MACE-MPA-0 (machine-learned potential) run on hexagonal LuHgPb (P63/mmc, no. 194) finished: average volume per atom = 26.4 Å³ per atom
PET-OMat-S (machine-learned potential) run on tetragonal Sr2Pd4As3 (I-4m2, no. 119), biaxially strained by +1% in the (001) plane finished: average volume per atom = 21.5 Å³ per atom
r2SCAN run on tetragonal WP (I41md, no. 109) finished: average volume per atom = 14.5 Å³ per atom [observed: WP (Pnma): volume 14.39 Å³/atom (diffraction)]
PBEsol run on monoclinic In2Ga2BAs5 (Cm, no. 8) finished: average volume per atom = 22.6 Å³ per atom
PBEsol run on ScZr7 (Immm) finished: average volume per atom = 22.5 Å³ per atom
CHGNet 0.3.0 (machine-learned potential) run on rhombohedral LiCo2IO6 (R3, no. 146) (remark: doubtful: the cells may differ in a second way, such as a distortion that only some of them made, so their differences needn't come from the stated change) finished: average volume per atom = 10.4 Å³ per atom
HSE06 run on PdAl6 (P4/mmm) finished: average volume per atom = 16.9 Å³ per atom
PBEsol run on tetragonal ordered GaP0.5As0.5 (P4/mmm, no. 123) finished: average volume per atom = 17.6 Å³ per atom
PBEsol run on SnGeSi6 (I-4), +1.2% biaxial strain in the (100) plane finished: average volume per atom = 22.2 Å³ per atom
PBEsol run on monoclinic CuSn2Sb3 (Cm, no. 8) finished: average volume per atom = 31.0 Å³ per atom
BEEF-vdW run on monoclinic CoTi2S4 (C2/m, no. 12) finished: average volume per atom = 15.8 Å³ per atom
r2SCAN run on hexagonal ordered Cu5Al0.5In0.5 (P-62m, no. 189), biaxially strained by +2% in the (0001) plane finished: average volume per atom = 12.8 Å³ per atom
HSE06 run on Nb7Ru (Im-3m), +1.5% uniaxial strain along [001] finished: average volume per atom = 17.2 Å³ per atom
PET-OMAD-S (machine-learned potential) run on PdPtBi2O8 (P2/m), +1% biaxial strain in the (100) plane finished: average volume per atom = 12.9 Å³ per atom
rVV10 run on C6H7NTe3 (P21/m) finished: average volume per atom = 14.5 Å³ per atom
HISS run on orthorhombic Ba3BiAs4 (Immm, no. 71), +0.75% [001] uniaxial strain finished: average volume per atom = 33.6 Å³ per atom
PBEsol run on tetragonal HfZr2Ag (P4/mmm, no. 123), biaxially strained by -2% in the (110) plane finished: average volume per atom = 20.3 Å³ per atom
HSE06 run on double perovskite Ba2LuRuO6 finished: average volume per atom = 14.2 Å³ per atom [observed: volume 14.15 Å³/atom (diffraction)]
PBEsol run on cubic RhPtAgAl (F-43m, no. 216) finished: average volume per atom = 14.9 Å³ per atom
MACE-MPA-0 (machine-learned potential) run on inverse Heusler Fe2CoGe, biaxially strained by -2% in the (110) plane finished: average volume per atom = 11.6 Å³ per atom
HSE06 run on tetragonal Ta8Cr (I4/mmm, no. 139) finished: average volume per atom = 17.4 Å³ per atom
MACE-MPA-0+D3(BJ) (machine-learned potential) run on trigonal ordered GaTe0.5S0.5 (P-3m1, no. 164), P-3m1-ordered, unlike-pair fraction 17% finished: average volume per atom = 26.0 Å³ per atom
PET-OMat-S (machine-learned potential) run on trigonal CsYMnCl6 (P312, no. 149) finished: average volume per atom = 34.9 Å³ per atom
r2SCAN+D3(BJ) run on monoclinic HfV2SnS8 (P2/m, no. 10), ferromagnetic configuration finished: average volume per atom = 20.2 Å³ per atom